Calculations on GdInN₂ (space group R-3m, rhombohedral) (+1% biaxial strain in the (0001) plane) with WC yield a largest spin moment on one atom of 6.900 μB. Calculations on CdCl2-type NiCl₂ (space group R-3m, rhombohedral) (-4.5% biaxial strain in the (0001) plane) with LDA+U yield a largest spin moment on one atom of 1.654 μB. Experimentally, unstrained NiCl2 (R-3m) has an ordered moment of 2.11 μB (for Ni). Calculations on Sc₃Ni₄Si₄ (space group Immm, orthorhombic) with PBE yield a largest spin moment on one atom of 0.000 μB. Calculations on CdMnTe₂ (space group P3m1, trigonal) with PBE (remark: not the ground state) yield a largest spin moment on one atom of 4.201 μB. Calculations on Nd₂ZnVO₆ (space group P4/mmm, tetragonal) with HSEsol yield a largest spin moment on one atom of 2.851 μB. With r2SCAN, we obtain for Co₃Mn₄O₆F₆ (space group I-43m, cubic) a largest spin moment on one atom of 4.200 μB. With PBEsol, we obtain for MnSnO3 (space group R3c) (-3% biaxial strain in the (0001) plane) a largest spin moment on one atom of 4.273 μB, an energy relative to the unstrained cell of 20.53 meV/atom and a mean in-plane stress, positive in tension of -9.080 GPa. Calculations on CrFeP2O8 (space group P21/m) with PBE+U yield a largest spin moment on one atom of 4.340 μB.